DFT results

Q: What does HSE06@PBE give for tetragonal ordered Mg0.5Zn0.5SiAs2 (I-4) (uniaxial strain ∥ [110]: -3.6%)?
A: The calculated bandgap energy is 1.75 eV.

Task: estimate the PET-OMat-S (machine-learned potential) result for hexagonal ordered K3P0.5As0.5 (P-6m2).
Answer: atomic volume 37.4 Å³/atom

Experiment gives CaCl2 (Pnnm) a band gap of 10.5 eV (single crystal, XPS and quantum yield).
Task: estimate the GW (G₀W₀@PBE) result for cubic CaCl2 (calcium chloride) (Fm-3m).
Answer: calculated bandgap energy 7.55 eV

Task: estimate the PET-OMat-S (machine-learned potential) result for TaNb2VO10 (Amm2) (+2% biaxial strain in the (100) plane).
Answer: elastic strain energy 8.779 meV per atom and half-trace of the in-plane stress tensor (compression negative) 3.921 GPa

Task: estimate the LDA result for rhombohedral La2Au4CdGe (R-3m).
Answer: calculated bandgap energy 0.00 eV

Task: estimate the PBEsol result for monoclinic LiAgFeTe2 (C2/m) (under 1.5 GPa) (remark: not the ground state).
Answer: atomic volume 24.2 Å³/atom

In experiments on ScAlO3 (Pnma), the volume is 9.30 Å³/atom (293 K, diffraction).
Q: What does PBEsol give for ScAlO3 (R3c)?
A: The atomic volume is 9.8 Å³/atom.

Q: What does PBE give for monoclinic ordered Ge0.5Si0.5O2 (P2_1) (+1.5% (001) biaxial strain) (remark: doubtful)?
A: The reciprocal of the direction-averaged inverse hole effective mass is 2.485 m_e.

Task: estimate the PBEsol result for cubic MoRu (Pm-3m) (remark: doubtful: it includes the strain energy of another functional's geometry).
Answer: relative energy vs. the P-3m1 polymorph 242.9 meV per atom

Task: estimate the r2SCAN result for m-zirconia (uniaxial strain ∥ [010]: -1%) (remark: doubtful: it includes the strain energy of another functional's geometry).
Answer: elastic strain energy 1.353 meV per atom

Task: estimate the LDA result for hexagonal nickel(II) telluride (remark: without LO-TO splitting).
Answer: ω_max(Γ) 221 cm^-1

Q: What does PBE give for a free-standing 2D crystal of ordered WSe1.5Te0.5 (uniaxial strain of +2.25% in the sheet plane, transverse to the shortest primitive vector)?
A: The unit-cell parameter a is 3.367 Å, the unit-cell edge length b is 5.973 Å, the mean nearest-neighbor separation is 2.584 Å, the thickness excluding van der Waals radii is 3.546 Å, the minimum distance from W to its nearest neighbors is 2.552 Å and the longest center-to-vertex distance in the W coordination polyhedron is 2.749 Å.